Simulation summary

HSE run on MgLu2O4 (Imma) finished: E_form = -3.3 eV/atom
MACE-MPA-0 (machine-learned potential) run on Mo3Ti (Fm-3m) finished: minimum optical phonon frequency ω_min at the Γ point (imaginary modes negative) = 189.2 cm^-1
GGA-PBEsol run on Ruddlesden-Popper Ba2SnO4 (I4/mmm) (remark: without LO-TO splitting) finished: highest optical phonon frequency at Γ = 601 cm^-1
WC run on K4Na2AsBi (P-6m2) (remark: doubtful: the gap is so narrow that the bands may be crossed or inverted) finished: calculated minimum direct band gap = 0.021 eV
AM05 run on TaVSi2P2 (P4mm) finished: mean atomic volume = 14 Å3/atom
r²SCAN run on PbSn4SeTe4 (I4mm), +3% biaxial strain in the (100) plane, other dimensions held finished: ⟨dNN⟩ = 2.964 Å, minimum first-shell coordination distance d_min of Te = 2.980 Å, largest Te–ligand distance in the first coordination shell = 3.829 Å
GGA-PBEsol run on Nb4InB2P (P-6m2) (remark: doubtful) finished: intrinsic resistivity at 300 K = 38 micro-ohm cm
GGA-PBEsol run on hcp Ag (P63/mmc), -2% biaxial strain in the (11-20) plane finished: mean atomic volume = 16 Å3/atom; vs experiment: unstrained Ag (P63/mmc): volume = 17.81 Å³/atom (diffraction)
r²SCAN run on In5N4P (R3m), ε_[0001] = -1.5%, uniaxial (remark: without LO-TO splitting) finished: highest optical phonon frequency at Γ = 575 cm^-1
r²SCAN run on HfCuGe (P63/mmc) (remark: without LO-TO splitting) finished: highest optical phonon frequency at Γ = 281 cm^-1
M06-SX run on InAg5F8 (C2/m) finished: calculated minimum direct band gap = 2.502 eV
DFT-LDA run on Si3Ni2 (I4/mmm) finished: average DOS within approximately ±0.2 eV of the Fermi level = 0.401 states/eV per atom
GGA-PBEsol run on NiPtRhW (I-4m2) finished: average DOS within approximately ±0.2 eV of the Fermi level = 0.638 states/eV per atom, average Fermi velocity = 4.031 10⁵ m/s, Voigt–Reuss–Hill shear modulus = 141.1 GPa, Young's modulus E in the Hill approximation = 367.2 GPa, single-crystal elastic constant C11 = 418.8 GPa, single-crystal elastic constant C12 = 256.6 GPa
r²SCAN run on SrAgBi (I41md), at 2 GPa finished: average DOS within approximately ±0.2 eV of the Fermi level = 0.213 states/eV per atom
CHGNet 0.3.0 (machine-learned potential) run on Ca2LaNbO6 (R3) finished: mean atomic volume = 15 Å3/atom
GGA-PBEsol run on Nb3Ru4Cu (I4/mmm), -3.6% biaxial strain in the (001) plane, other dimensions held finished: average DOS within approximately ±0.2 eV of the Fermi level = 0.333 states/eV per atom, E_strained − E_unstrained = 73.62 meV/atom, average in-plane stress (tensile positive) = -24.03 GPa
optPBE-vdW run on Cd3Se2Te (P3m1) finished: E_form = -0.5 eV/atom
N12 run on PtAuNi2Si2 (P3m1) finished: calculated VBM–CBM gap = 0.0 eV
HSE run on Hf4CN3 (Cmmm) finished: average DOS within approximately ±0.2 eV of the Fermi level = 0.217 states/eV per atom
PBEsol+DMFT run on AlMn (Pm-3m), +1% isotropic strain within the (111) plane finished: largest local d moment surviving at long times in the paramagnet = 2.605 μ_B, maximum short-time (τ = 0) d-shell moment = 2.994 μ_B
HSE12s run on ZnPd6Y (P4/mmm) finished: average DOS within approximately ±0.2 eV of the Fermi level = 0.574 states/eV per atom
GGA-PBEsol run on AgCa2As (Fm-3m) finished: mean atomic volume = 23 Å3/atom
PET-OMAD-S (machine-learned potential) run on InZnGe3 (Cm) finished: mean atomic volume = 20 Å3/atom
MACE-MPA-0 (machine-learned potential) run on ordered Si0.5Sn0.5 (P-6m2), +1.6% equibiaxial strain in (0001), other strain components zero finished: E_strained − E_unstrained = 5.439 meV/atom, average in-plane stress (tensile positive) = 1.877 GPa
r²SCAN run on InScSe2 (P6_3/mmc), lattice fixed to that of ScInS2 finished: minimum optical phonon frequency ω_min at the Γ point (imaginary modes negative) = 49.69 cm^-1
MACE-MPA-0 (machine-learned potential) run on defect zinc-blende Si3P4 finished: polycrystalline longitudinal sound velocity = 6.853 km s⁻¹, S-wave velocity of the polycrystalline material = 3.764 km s⁻¹, Debye temperature from elastic constants = 468.8 K
HSE run on Sr2ZnGa3 (Pmm2) finished: calculated VBM–CBM gap = 0.0 eV
HSE run on BiYMn2O6 (R3) finished: largest local magnetic moment (spin contribution) = 4.219 μ_B
PET-OMAD-S (machine-learned potential) run on CaCN2 (C2/m) finished: incompressibility = 71 GPa
HSE06+D3(BJ) run on PbCa2Br6 (C2/m), +2.4% isotropic strain within the (001) plane finished: mean atomic volume = 33 Å3/atom
HSE run on B4N2AsP (Pm) finished: mean atomic volume = 9 Å3/atom
r²SCAN run on AlTa3C2 (P6_3/mmc), ε_[1-100] = +0.5%, uniaxial (remark: without LO-TO splitting) finished: highest optical phonon frequency at Γ = 697 cm^-1